Calculated properties

DFT-r2SCAN run on Ta5Al2C3 [R-3m], -1% biaxial strain in the (0001) plane finished: average volume per atom = 13.5 Å3/atom
rSCAN run on zinc-blende ScN [F-43m] finished: average volume per atom = 14.3 Å3/atom; vs observed: ScN (Fm-3m): volume 10.94 Å³/atom (diffraction)